Computed values

Q: What does r2SCAN meta-GGA give for CaMg5Ta2O2N6 in P1 (remark: without LO-TO splitting)?
A: The top optical phonon is 830 cm-1.

Task: estimate the r2SCAN meta-GGA result for layered perovskite BaLa4Ti4O15 (remark: without LO-TO splitting).
Answer: top optical phonon 765 cm-1

Q: What does HSEsol give for wurtzite AlAs in P63mc (remark: without LO-TO splitting)?
A: The top optical phonon is 371 cm-1.
As measured, AlAs (zinc blende, F-43m) has a highest zone-centre phonon of 363 cm⁻¹ (Raman).

Task: estimate the HSE06 hybrid DFT result for LiLuO2 in I4_1/amd (remark: without LO-TO splitting).
Answer: top optical phonon 533 cm-1

Q: What does HSEsol give for Tl2BaHfTe4 in I-42m (remark: without LO-TO splitting)?
A: The top optical phonon is 189 cm-1.

Q: What does r²SCANh give for yttrium titanium tantalate in P312 (remark: without LO-TO splitting)?
A: The top optical phonon is 774 cm-1.

Q: What does r²SCANh give for MgInGaSnN4 in Pc (remark: without LO-TO splitting)?
A: The top optical phonon is 680 cm-1.

Q: What does r²SCANh give for InGa2N3 in Cc (remark: without LO-TO splitting)?
A: The top optical phonon is 692 cm-1.

Task: estimate the r²SCAN+U result for V2Mo2O11 in C2/m (remark: without LO-TO splitting).
Answer: top optical phonon 1029 cm-1

Q: What does r²SCAN+U give for Ca4CrTiV2O12 in P-1 (remark: without LO-TO splitting)?
A: The top optical phonon is 806 cm-1.

Q: What does r²SCANh give for BeW3O7 in P6_3 (remark: without LO-TO splitting)?
A: The top optical phonon is 973 cm-1.

Task: estimate the r²SCANh result for pre-perovskite lead titanium oxide (remark: without LO-TO splitting).
Answer: top optical phonon 857 cm-1
In experiments on PbTiO3 (tetragonal, P4mm), the highest zone-centre phonon is 794 cm⁻¹ (single crystal, A1(LO3) mode, Raman).